Simulation summary

* Sc2Fe3Ir in R-3m, rhombohedral, uud state: PBEsol total magnetic moment per atom 0.2 μB per atom
* Ta2Pd3Pt3 in Pmmm, orthorhombic: PBEsol density of states N(E) averaged over approximately EF ± 0.2 eV 0.351 states/eV per atom
* Hf2V3Fe in R-3m: PBEsol density of states N(E) averaged over approximately EF ± 0.2 eV 0.945 states/eV per atom
* Ga3B3As4Bi2 in P3m1, trigonal: LDA density of states N(E) averaged over approximately EF ± 0.4 eV 0.226 states/eV per atom
* Al6N3P2As in Pmm2, orthorhombic, pressure: 8 GPa: r²SCAN V/N 12 A^3/atom
* MnTaSe3 in P21/m, monoclinic, pressure: 2 GPa: rVV10 density of states N(E) averaged over approximately EF ± 0.2 eV 0.515 states/eV per atom, highest spin moment of any atom 3.081 μ_B
* Y2NiGe3 in P6/mmm, hexagonal, +1.5% biaxial strain parallel to (11-20): r²SCAN a 8.231 Å, c 4.141 Å, mass density 6.283 g/cc, avg. NN distance rNN 2.549 Å, shortest Y nearest-neighbour distance 3.093 Å, first-shell Y bond distance (max.) 3.239 Å
* BaCa2CdSi2O8 in P-3m1, trigonal: HSE06 calculated smallest valence-to-conduction band gap at the same k-point 5.752 eV
* Au2HgSiS3Se in Cm, monoclinic: mBJ (remark: doubtful) effective mass of electrons 0.54 mₑ
* LaPdPtGe2 in I-4m2: PBEsol V/N 19 A^3/atom
* WIr2Co in Cmcm: PBEsol formation energy per atom -0.3 eV/atom
* ordered In0.25Al0.5Ga0.25P0.75As0.25 in Pm, monoclinic: PBEsol calculated smallest valence-to-conduction band gap at the same k-point 1.310 eV
* ZnPbSn2O6 in R3, rhombohedral: LDA orientationally averaged effective hole mass (harmonic average) 1.667 mₑ
* ordered Be2MgSe0.5Te2.5 in Cm, monoclinic, pressure: 1 GPa: r²SCAN (remark: doubtful) effective mass of electrons 0.38 mₑ
* NbInF3 in Pm-3m, cubic: SCAN density of states N(E) averaged over approximately EF ± 0.2 eV 1.342 states/eV per atom
* Sn3Br4I2 in P-3m1, trigonal, +2% biaxial strain parallel to (0001): r2SCAN+rVV10 orientationally averaged effective hole mass (harmonic average) 1.138 mₑ, elastic strain energy 2.399 meV/atom, mean in-plane stress (negative in compression) 0.531 GPa
* Ba4Au2BiP in Pmmm, orthorhombic: PBE0-1/3 calculated VBM–CBM gap 1.1 eV
* Sr2PtAl in R3m, rhombohedral, +1.2% biaxial strain parallel to (0001): HSE06 density of states N(E) averaged over approximately EF ± 0.2 eV 0.680 states/eV per atom, average Fermi velocity 5.303 10⁵ m/s, elastic strain energy 2.923 meV/atom, mean in-plane stress (negative in compression) 1.012 GPa
* C4H6N4O3Se2 in P-1, triclinic, -2.4% (100) biaxial strain, out-of-plane dimension fixed: rVV10 effective mass of electrons 2.62 mₑ
* Au6ZnGa in Cmmm, orthorhombic, shear strain of +0.75% between the [010] and [100] directions: BEEF-vdW density of states N(E) averaged over approximately EF ± 0.2 eV 0.310 states/eV per atom, elastic strain energy 0.105 meV/atom, shearing stress 0.217 GPa
* Sr4CuAuAs2 in I4mm, tetragonal: SevenNet-l3i5 (machine-learned potential) transverse acoustic velocity vT in polycrystalline form 1.567 km s⁻¹, elastic-constant Debye temperature TD 171.6 K
* VWZn in P3m1, trigonal, -1% biaxial strain parallel to (11-20): r²SCAN V/N 14 A^3/atom
* antipolar orthorhombic zirconia: PBEsol orientationally averaged effective hole mass (harmonic average) 1.944 mₑ
* Zr2CoNiBi2 in P-4m2, tetragonal: WC formation energy per atom -0.4 eV/atom
* C4H4N6S2 in C2/c, monoclinic: r2SCAN+D3(BJ) a 13.84 Å, b 6.321 Å, c 9.887 Å, mass density 1.822 g/cc, avg. NN distance rNN 1.247 Å, conventional unit cell angle β 122.4 degrees [measured: a = 14.052, b = 6.404, c = 9.928 Å (single crystal, 293 K, single-crystal X-ray diffraction, on the paper's own axes)]
* NaRhF6 in R-3, +1% biaxial strain in the (0001) plane: r²SCAN (remark: doubtful: the cell may not be fully relaxed) a 5.137 Å, mass density 3.595 g/cc [measured: unstrained NaRhF6 (R-3): a = 5.24, c = 14.62 Å (powder XRD)]
* In8Al2N8BiSb in Pm: PET-MAD-S 1.6 (machine-learned potential) polycrystalline shear modulus in the Voigt-Reuss-Hill approximation 32.84 GPa, VRH Young's modulus 88.93 GPa, ν_VRH 0.354, longitudinal sound velocity vl (polycrystalline) 4.684 km s⁻¹, transverse acoustic velocity vT in polycrystalline form 2.226 km s⁻¹, elastic-constant Debye temperature TD 285.9 K
* In4SnSb2Se in Aem2, orthorhombic: HSE06 density of states N(E) averaged over approximately EF ± 0.4 eV 0.035 states/eV per atom
* ZnNi3S4 in P-43m, cubic: r²SCAN formation energy per atom -0.3 eV/atom
* AuAg in R-3m, rhombohedral: BEEF-vdW longitudinal sound velocity vl (polycrystalline) 3.049 km s⁻¹, transverse acoustic velocity vT in polycrystalline form 1.297 km s⁻¹, elastic-constant Debye temperature TD 164.9 K
* CaPdGaGe in R3m: PBEsol+SOC density of states N(E) averaged over approximately EF ± 0.2 eV 0.438 states/eV per atom, average Fermi velocity 5.974 10⁵ m/s
* Ca2RuCoSn4 in Amm2, orthorhombic: r²SCAN density of states N(E) averaged over approximately EF ± 0.2 eV 0.493 states/eV per atom